First-principles data

PtNiGeSi (Pmn2_1, #31) was studied in GGA-PBEsol, where its a equals 3.528 angstrom, its lattice parameter b equals 5.449 angstrom, its lattice constant c equals 5.876 angstrom, its crystal density equals 10.42 g/cm3, its average nearest-neighbor distance equals 2.367 angstrom and its shortest center-to-vertex distance in the Ni coordination polyhedron equals 2.405 angstrom.

Hg3S2Te (C2, #5) (C2-type order, 27% pairs of dissimilar atoms) was studied in PBE+D3(BJ), where its a equals 7.684 angstrom, its lattice parameter b equals 4.227 angstrom, its lattice constant c equals 9.711 angstrom, its crystal density equals 8.361 g/cm3 and its average nearest-neighbor distance equals 2.472 angstrom.

Within r2SCAN meta-GGA, YScGa4N6 (Cm, #8) (biaxially strained by -1.6% in the (100) plane) is found to have an a of 5.915 angstrom, a lattice parameter b of 9.953 angstrom, a lattice constant c of 5.139 angstrom, a crystal density of 5.454 g/cm3, an average nearest-neighbor distance of 1.978 angstrom and a shortest center-to-vertex distance in the Sc coordination polyhedron of 2.105 angstrom.

NiHI (P6_3/mmc, #194) (-1.5% [0001] uniaxial strain) was studied in GGA-PBE, where its a equals 4.412 angstrom, its lattice constant c equals 6.360 angstrom, its crystal density equals 5.780 g/cm3, its average nearest-neighbor distance equals 1.909 angstrom, its shortest center-to-vertex distance in the H coordination polyhedron equals 1.590 angstrom and its distance from hydrogen to the furthest atom in its first coordination sphere equals 1.590 angstrom.

Within GGA-PBEsol, SrRu2GeO6 (P4/mmm, #123) (under 2 GPa) is found to have an a of 3.871 angstrom, a lattice constant c of 7.736 angstrom, a crystal density of 6.566 g/cm3, an average nearest-neighbor distance of 2.087 angstrom and an average nearest-neighbor distance at the 6-coordinate Ru site of 1.935 angstrom.

Within GGA-PBEsol, a two-dimensional structure of PbSnGeTe4 is found to have an a of 4.180 angstrom, an average nearest-neighbor distance of 2.932 angstrom and a separation of the outermost nuclei along the surface normal of 11.04 angstrom.

RuPtNi2Ge4 (Pm, #6) was studied in DFT-LDA, where its a equals 5.592 angstrom, its lattice parameter b equals 3.252 angstrom, its lattice constant c equals 6.119 angstrom, its crystal density equals 10.51 g/cm3, its average nearest-neighbor distance equals 2.370 angstrom and its interaxial angle β in the conventional cell equals 90.08 °.

Within GGA-PBEsol, KSrFe4As4 (C2/m, #12) (-0.5% [001] uniaxial strain) is found to have an a of 12.89 angstrom, a lattice parameter b of 3.846 angstrom, a lattice constant c of 7.631 angstrom, a crystal density of 5.972 g/cm3, an average nearest-neighbor distance of 2.483 angstrom and a shortest center-to-vertex distance in the K coordination polyhedron of 3.257 angstrom.

Li4CrMnO6 (C2/c, #15) was studied in PBE+U, where its a equals 5.043 angstrom, its lattice parameter b equals 8.616 angstrom, its lattice constant c equals 9.698 angstrom and its interaxial angle β in the conventional cell equals 98.90 °.

AuAgZn2 (Fm-3m, #225) was studied in GGA-PBE, where its a equals 6.362 angstrom, its crystal density equals 11.24 g/cm3 and its average nearest-neighbor distance equals 2.755 angstrom. Experiment gives it a = 6.294 Å (L2_1 Cu2MnAl type, slow cooled to room temperature).

Within rev-vdW-DF2, ordered Sn0.5Ge0.5Se0.25S0.25Te0.5 (Pm, #6) is found to have an a of 4.790 angstrom, a lattice parameter b of 4.089 angstrom, a lattice constant c of 11.30 angstrom, a crystal density of 5.620 g/cm3, an average nearest-neighbor distance of 2.681 angstrom and an interaxial angle β in the conventional cell of 90.25 °.

Within GGA-PBEsol, ZnSnPAs (I2_12_12_1, #24) is found to have an a of 5.709 angstrom, a lattice parameter b of 5.739 angstrom, a lattice constant c of 11.52 angstrom, a crystal density of 5.103 g/cm3 and an average nearest-neighbor distance of 2.428 angstrom.

Within GGA-PBEsol, MgZn2-type TiZn2 is found to have an a of 4.987 angstrom, a lattice constant c of 8.025 angstrom, a crystal density of 6.866 g/cm3, an average nearest-neighbor distance of 2.587 angstrom and a shortest Zn nearest-neighbor distance of 2.412 angstrom. Experimentally, it has a = 5.074, c = 8.227 Å (hexagonal).

Within GGA-PBEsol, Ag2ZnC4N4S4 (C2/c, #15) (-0.75% [100] uniaxial strain) is found to have an a of 19.32 angstrom, a lattice parameter b of 7.818 angstrom, a lattice constant c of 7.995 angstrom, a crystal density of 2.835 g/cm3, an average nearest-neighbor distance of 1.526 angstrom and a shortest center-to-vertex distance in the C coordination polyhedron of 1.175 angstrom.

Within r2SCAN+rVV10, CdSnSe2 (P-6m2, #187) (under 3 GPa) is found to have an a of 4.021 angstrom, a lattice constant c of 17.12 angstrom, a crystal density of 5.392 g/cm3, an average nearest-neighbor distance of 2.629 angstrom, a shortest center-to-vertex distance in the Se coordination polyhedron of 2.518 angstrom and a distance from selenium to the furthest atom in its first coordination sphere of 2.752 angstrom.

Within GGA-PBE, TaMo (P4/nmm, #129) is found to have an a of 3.218 angstrom, a lattice constant c of 6.531 angstrom, a crystal density of 13.60 g/cm3 and an average nearest-neighbor distance of 2.774 angstrom.

Within GGA-PBEsol, CoNiAl2 (Pm) (+0.8% biaxial strain in the (001) plane) is found to have an a of 4.345 angstrom, a lattice parameter b of 2.788 angstrom, a lattice constant c of 8.060 angstrom, a crystal density of 5.857 g/cm3, an average nearest-neighbor distance of 2.420 angstrom and a shortest center-to-vertex distance in the Co coordination polyhedron of 2.354 angstrom.

Within GGA-PBEsol, FeCoNi2B2 (Fmm2) is found to have an a of 4.160 angstrom, a lattice parameter b of 7.038 angstrom, a lattice constant c of 6.972 angstrom, a crystal density of 8.258 g/cm3 and an average nearest-neighbor distance of 2.105 angstrom.

Mg10AlAs (Amm2) (+2.4% uniaxial strain along [010]) was studied in GGA-PBEsol, where its a equals 10.06 angstrom, its lattice parameter b equals 3.261 angstrom, its lattice constant c equals 15.66 angstrom, its crystal density equals 2.230 g/cm3, its average nearest-neighbor distance equals 3.014 angstrom and its shortest center-to-vertex distance in the Mg coordination polyhedron equals 2.903 angstrom.

MgZn4SeTe4 (Imm2) was studied in GGA-PBE, where its a equals 4.354 angstrom, its lattice parameter b equals 4.356 angstrom, its lattice constant c equals 30.80 angstrom, its crystal density equals 4.975 g/cm3, its average nearest-neighbor distance equals 2.646 angstrom and its shortest center-to-vertex distance in the Mg coordination polyhedron equals 2.782 angstrom.

Nb4InC3 (P63/mmc) was studied in GGA-PBEsol, where its a equals 3.140 angstrom, its lattice constant c equals 24.75 angstrom, its crystal density equals 8.213 g/cm3, its average nearest-neighbor distance equals 2.289 angstrom, its shortest center-to-vertex distance in the C coordination polyhedron equals 2.150 angstrom and its distance from carbon to the furthest atom in its first coordination sphere equals 2.245 angstrom.

Within r2SCAN meta-GGA, HfTi2TaSi4 (Pmmm, #47) (under 12 GPa) is found to have an a of 3.575 angstrom, a lattice parameter b of 4.325 angstrom, a lattice constant c of 7.461 angstrom, a crystal density of 8.170 g/cm3, an average nearest-neighbor distance of 2.557 angstrom and a shortest center-to-vertex distance in the Si coordination polyhedron of 2.524 angstrom.

Within GGA-PBE, FeB-type TiSi (Pnma) is found to have an a of 6.530 angstrom, a lattice parameter b of 3.648 angstrom, a lattice constant c of 5.007 angstrom, a crystal density of 4.230 g/cm3, an average nearest-neighbor distance of 2.487 angstrom and a shortest center-to-vertex distance in the Si coordination polyhedron of 2.406 angstrom. As measured, it has a = 6.55, b = 3.64, c = 4.99 Å (published cell of synthetic TiSi, on the paper's own axes) and a density of 4.24 g/cm³ (orthorhombic).

ordered In0.8Ga0.2As0.4Sb0.6 (R3m, #160) (biaxially strained by +1% in the (001) plane) was studied in GGA-PBE, where its a equals 4.559 angstrom, its lattice constant c equals 55.08 angstrom, its crystal density equals 5.245 g/cm3, its average nearest-neighbor distance equals 2.737 angstrom, its shortest center-to-vertex distance in the Sb coordination polyhedron equals 2.707 angstrom and its distance from antimony to the furthest atom in its first coordination sphere equals 2.868 angstrom.